[SevenNet-l3i5 (machine-learned potential)] InN: bulk modulus = 126 GPa [experiment: bulk modulus 139 GPa (wurtzite, X-ray)]
[PBE0@PBE] Mg2ZnO3 (Immm), +4.5% biaxial strain in the (001) plane: calculated smallest valence-to-conduction band gap at the same k-point = 5.102 eV
[PET-OMat-S (machine-learned potential)] Ca4In2Mn2O11 (P4/mmm) (remark: not the ground state): average volume per atom = 12.9 Å^3/atom
[r2SCAN] corderoite (Hg3S2Cl2), at p = 1 GPa: average volume per atom = 25.6 Å^3/atom [experiment: Hg3S2Cl2 (I213) at ambient pressure: volume 25.60 Å³/atom (diffraction)]
[r2SCAN] ordered Sn0.125Ge0.125Si0.75 (P-42m): average volume per atom = 22.1 Å^3/atom
[PET-OMAD-S (machine-learned potential)] cubic LaAlO3 (Pm-3m), +3% uniaxial strain along [111], other dimensions held (remark: without LO-TO splitting): highest-frequency Γ mode without LO–TO splitting = 621 cm⁻¹
[r2SCAN] CoNiPAs (Pmm2), at 8 GPa: density of states within about 0.2 eV of the Fermi energy = 0.538 states/eV per atom
[PBEsol] In3P2As (Pmm2), (001) in-plane biaxial strain of +2%: energy difference ΔE with respect to the unstrained lattice = 5.258 meV atom⁻¹, mean biaxial stress (tension positive) = 1.557 GPa
[PET-OMAD-S (machine-learned potential)] β-CsCl: average volume per atom = 40.9 Å^3/atom [experiment: volume 43.24 Å³/atom (diffraction)]
[PBE] Sr2Fe2O5 (P4/mmm), FM ordering: formation energy per atom = -2.04 eV/atom [experiment: Sr2Fe2O5 (Ima2): formation enthalpy -509.6 kcal/mol (298 K)]
[PBE+D3(BJ)] ordered MoS1.75Se0.25 (Cm): average volume per atom = 17.6 Å^3/atom
[r2SCAN] ordered PdGe0.375Si0.625 (Cm) (remark: doubtful: it includes the strain energy of another functional's geometry): formation energy per atom = -0.47 eV/atom
[PET-OMat-S (machine-learned potential)] MnFeNi6 (P4/mmm), (001) in-plane biaxial strain of -0.5%: energy difference ΔE with respect to the unstrained lattice = 0.403 meV atom⁻¹, mean biaxial stress (tension positive) = -1.169 GPa
[WC] ordered Hf0.5Zr0.5Se2 (P-4m2): average volume per atom = 23.2 Å^3/atom
[PBEsol] cubic perovskite MgTiO3: electron effective mass = 0.31 m₀
[PET-OMat-S (machine-learned potential)] LiCuBi (F-43m): lowest Γ-point phonon frequency excluding acoustic modes (imaginary reported as negative) = 110.0 cm⁻¹
[PBEsol] Co5Mo3 (R32), lattice parameters set to W5Mo3 values: magnetic moment per atom = 0.50 μB per atom
[PBEsol] CoNiSe2 (P-3m1), at 2.5 GPa: cell length a = 3.592 Å, c lattice constant = 5.053 Å, density ρ = 8.104 g/cc, avg. NN distance r_NN = 2.413 Å, average Co-site bond length (8 nearest neighbors) = 2.430 Å
[PBE] CuPt2FeO4 (C2/m): cell length a = 12.28 Å, b = 2.815 Å, c lattice constant = 5.241 Å, density ρ = 10.66 g/cc, avg. NN distance r_NN = 1.946 Å, conventional unit cell angle β = 99.48 degrees
[PBE] Pt2GeSi (P21), on the lattice of Co2GeSi: avg. NN distance r_NN = 2.337 Å, average Pt-site bond length (13 nearest neighbors) = 2.615 Å
[PBE] LaYAl2O6 (I-42m): average volume per atom = 10.7 Å^3/atom
[PBE] K3TeF (Pm-3m): orientationally averaged effective hole mass (harmonic average) = 0.682 m₀
[PBE] TaWCo6 (P4/mmm) (remark: doubtful): magnetic moment per atom = 0.14 μB per atom
[PBE] Na2AgAsI6 (Fm-3m), at p = 2 GPa: cell length a = 11.34 Å, density ρ = 4.506 g/cc, avg. NN distance r_NN = 3.055 Å, average Na-site bond length (12 nearest neighbors) = 4.011 Å
[AM05] layered LiMoO2 (R-3m): average volume per atom = 8.9 Å^3/atom
[SevenNet-l3i5 (machine-learned potential)] ZrNbO4 (P21/m): average volume per atom = 11.4 Å^3/atom
[LDA] PbSi6C4Ge3 (R3m): average volume per atom = 14.6 Å^3/atom
[PBE] NiAs-type MoN: density of states within about 0.2 eV of the Fermi energy = 0.466 states/eV per atom, ⟨v_F⟩ = 6.955 10⁵ m/s
[LDA (VWN)] NbFe6Ge6 (P6/mmm): magnetic moment per atom = 0.59 μB per atom
[MACE-MPA-0 (machine-learned potential)] Pt6ZnIn (P4/mmm): Hill-averaged shear modulus G_H = 57.43 GPa, Hill Young's modulus E_H = 156.5 GPa, single-crystal elastic constant C11 = 278.9 GPa, single-crystal elastic constant C12 = 126.6 GPa, single-crystal elastic constant C13 = 166.1 GPa, single-crystal elastic constant C33 = 235.3 GPa
[MACE-MPA-0+D3(BJ) (machine-learned potential)] MoSSe (P-6m2), +1% biaxial strain in the (0001) plane: energy difference ΔE with respect to the unstrained lattice = 3.241 meV atom⁻¹, mean biaxial stress (tension positive) = 2.672 GPa
[PBEsol] NaBiTe2 (R3m): calculated smallest valence-to-conduction band gap at the same k-point = 1.179 eV